DFT results

fergusonite yttrium niobate was studied in DSH, where its calculated maximum gap around the Fermi energy equals 6.480 eV and its calculated highest occupied to lowest unoccupied eigenvalue gap equals 6.480 eV. When it is measured, the band gap is 4.55 eV (monoclinic fergusonite, powder, UV-vis diffuse reflectance).
InO<sub>3</sub>Sc (space group #146) was studied in r2SCAN+rVV10, where its calculated maximum gap around the Fermi energy equals 3.602 eV and its calculated highest occupied to lowest unoccupied eigenvalue gap equals 3.602 eV.
Within GLLB-SC, cation-ordered rock salt lithium orthoniobate is found to have a calculated maximum gap around the Fermi energy of 6.726 eV and a calculated highest occupied to lowest unoccupied eigenvalue gap of 6.726 eV.
The point defect Ga<sub>Al</sub> in AlMgNO (space group #29) (12.5% Ga-doped) was studied in DD-PBE0, where its calculated maximum gap around the Fermi energy equals 5.248 eV and its calculated highest occupied to lowest unoccupied eigenvalue gap equals 5.248 eV.
Br substituting for Se in Ca4N2Se (space group Cmcm) (1 in 4) was studied in DD-RSH-CAM, where its calculated maximum gap around the Fermi energy equals 0.840 eV and its calculated highest occupied to lowest unoccupied eigenvalue gap equals 0.000 eV.
Within GGA-PBEsol, the point defect Ni<sub>Pt</sub><sup>×</sup> in a sheet of NiO<sub>8</sub>Pt<sub>3</sub> (cell size N<sub>atoms</sub> = 36) is found to have a calculated maximum gap around the Fermi energy of 0.631 eV and a calculated highest occupied to lowest unoccupied eigenvalue gap of 0.631 eV.
The point defect Pt<sub>W</sub> in strontium tungstate (space group #15) (1/4 substitution) was studied in HSE (remark: doubtful), where its calculated maximum gap around the Fermi energy equals 1.657 eV.
Within GGA-PBEsol, Na substituting for Mg in Mg2CdZn2Te5 (space group I-4m2) (1 in 6) (remark: doubtful: it relaxed to a cell whose proportions differ from the given one's by over 8%) is found to have a calculated maximum gap around the Fermi energy of 1.314 eV and a calculated highest occupied to lowest unoccupied eigenvalue gap of 0.000 eV.
Within OFR2, ordered Cd<sub>0.875</sub>Hg<sub>0.125</sub>S<sub>0.5</sub>Se<sub>0.5</sub> (space group #1) is found to have a calculated maximum gap around the Fermi energy of 0.696 eV and a calculated highest occupied to lowest unoccupied eigenvalue gap of 0.696 eV.
Within WC, BaO<sub>9</sub>Sr<sub>2</sub>Ti<sub>3</sub> (space group #123) is found to have a calculated maximum gap around the Fermi energy of 1.747 eV and a calculated highest occupied to lowest unoccupied eigenvalue gap of 1.747 eV.
The point defect Si<sub>Ga</sub><sup>×</sup> in Ga<sub>2</sub>O<sub>7</sub>Si<sub>2</sub> (space group #12) (cell size N<sub>atoms</sub> = 33) was studied in LDA, where its calculated maximum gap around the Fermi energy equals 3.320 eV and its calculated highest occupied to lowest unoccupied eigenvalue gap equals 0.000 eV.
The point defect Cr<sub>Nb</sub> in cubic double perovskite strontium aluminum niobate (1/4 substitution) was studied in GGA-PBEsol (remark: doubtful), where its calculated maximum gap around the Fermi energy equals 1.348 eV.
Within HISS, In6P5As (space group Pm) is found to have a calculated maximum gap around the Fermi energy of 1.521 eV and a calculated highest occupied to lowest unoccupied eigenvalue gap of 1.521 eV.
The point defect Ta<sub>Nb</sub> (site 5 of 5) in ordered NbAs<sub>0.5</sub>P<sub>0.5</sub> (space group #5) (1/16 substitution) was studied in evGW@r2SCAN (remark: doubtful: the k-points may have missed a band edge, or a crossing of bands), where its calculated maximum gap around the Fermi energy equals 0.220 eV and its calculated highest occupied to lowest unoccupied eigenvalue gap equals 0.220 eV.
gallium niobate (space group #82) was studied in HSE, where its calculated maximum gap around the Fermi energy equals 6.560 eV and its calculated highest occupied to lowest unoccupied eigenvalue gap equals 6.560 eV.
Ga substituting for Mg in MgNi2O4 (space group I41/amd) (1 in 4) was studied in HSE, where its calculated maximum gap around the Fermi energy equals 0.536 eV, its calculated highest occupied to lowest unoccupied eigenvalue gap equals 0.000 eV, its net magnetic moment of the simulation cell (spin only) equals 9 Bohr magnetons and its maximum local spin moment equals 1.188 Bohr magnetons.
Within DD-PBE0, barium indium tantalate (space group #225) is found to have a calculated maximum gap around the Fermi energy of 6.536 eV and a calculated highest occupied to lowest unoccupied eigenvalue gap of 6.536 eV.
The point defect Ge<sub>Sb</sub> in Al<sub>3</sub>AsPSb (space group #156) ((0001) biaxial strain ε<sub>∥</sub> = +2.4% (ordered-cell indexing), 1 of 4 sublattice sites) was studied in r2SCAN0 (remark: doubtful: the k-mesh, or the interpolation on it, may be too coarse), where its calculated maximum gap around the Fermi energy equals 1.308 eV.
Within LC-ωPBE, BiF<sub>6</sub>HgNa (space group #143) is found to have a calculated maximum gap around the Fermi energy of 10.16 eV and a calculated highest occupied to lowest unoccupied eigenvalue gap of 10.16 eV.
A neutral S-on-Se antisite in Ag2TeS2Se (space group Cc) (48-atom cell) was studied in B1WC, where its calculated maximum gap around the Fermi energy equals 2.216 eV and its calculated highest occupied to lowest unoccupied eigenvalue gap equals 2.216 eV.
Within r²SCAN, AlLaTe<sub>2</sub> (space group #6) is found to have a calculated maximum gap around the Fermi energy of 0.547 eV and a calculated highest occupied to lowest unoccupied eigenvalue gap of 0.547 eV.
Ge substituting for Ga (site 1 of 4) in Ga4Al3P3As4 (space group R3m) (8.33% Ge) was studied in HSE, where its calculated maximum gap around the Fermi energy equals 1.363 eV and its calculated highest occupied to lowest unoccupied eigenvalue gap equals 0.000 eV.
A neutral Al interstitial in Al8As7Sb (space group Cm) (48-atom cell) was studied in GGA-PBEsol, where its calculated maximum gap around the Fermi energy equals 0.741 eV and its calculated highest occupied to lowest unoccupied eigenvalue gap equals 0.000 eV.
A neutral H interstitial in α-NbO2 (space group I41/a) (48-atom cell) was studied in r2SCAN+D3(BJ)-ATM, where its calculated maximum gap around the Fermi energy equals 0.474 eV and its calculated highest occupied to lowest unoccupied eigenvalue gap equals 0.000 eV. Measurements on undoped NbO2 (I41/a) find a band gap of 0.88 eV.
Within HSE, Ag2B2S3Se (space group C2) is found to have a calculated maximum gap around the Fermi energy of 2.775 eV and a calculated highest occupied to lowest unoccupied eigenvalue gap of 2.775 eV.
MgPb<sub>3</sub>Se<sub>2</sub>Te<sub>2</sub> (space group #160) was studied in HISS, where its calculated maximum gap around the Fermi energy equals 1.060 eV and its calculated highest occupied to lowest unoccupied eigenvalue gap equals 1.060 eV.
La<sub>2</sub>O<sub>4</sub>Sr (space group #227) was studied in GGA-PBEsol, where its calculated maximum gap around the Fermi energy equals 3.746 eV and its calculated highest occupied to lowest unoccupied eigenvalue gap equals 3.746 eV.
Within RS-DDH, a neutral S-on-Te antisite (site 1 of 2) in Li2In2STe3 (space group C2) (32-atom cell) is found to have a calculated maximum gap around the Fermi energy of 2.436 eV and a calculated highest occupied to lowest unoccupied eigenvalue gap of 2.436 eV.
The point defect V<sub>Te</sub><sup>×</sup> (next to 3 Be and 1 Zn) in Be<sub>3</sub>HgTe<sub>6</sub>Zn<sub>2</sub> (space group #156) (cell size N<sub>atoms</sub> = 36) was studied in HLE16, where its calculated maximum gap around the Fermi energy equals 1.418 eV and its calculated highest occupied to lowest unoccupied eigenvalue gap equals 1.418 eV.
The point defect V<sub>Se</sub><sup>×</sup> (site 2 of 3) in CdS<sub>3</sub>Se<sub>3</sub>Zn<sub>5</sub> (space group #8) (cell size N<sub>atoms</sub> = 36) was studied in HSE, where its calculated maximum gap around the Fermi energy equals 2.392 eV and its calculated highest occupied to lowest unoccupied eigenvalue gap equals 2.392 eV.
Within GGA-PBEsol, the point defect Ca<sub>Ag</sub> in Ag<sub>2</sub>CdS<sub>2</sub>Se<sub>2</sub>Si (space group #5) (1/8 substitution) is found to have a calculated maximum gap around the Fermi energy of 0.576 eV and a calculated highest occupied to lowest unoccupied eigenvalue gap of 0.000 eV.
Within evGW0@r2SCAN, In substituting for Al in rhombohedral BiAlO3 (space group R3c) (1 in 8) is found to have a calculated maximum gap around the Fermi energy of 3.998 eV and a calculated highest occupied to lowest unoccupied eigenvalue gap of 3.998 eV.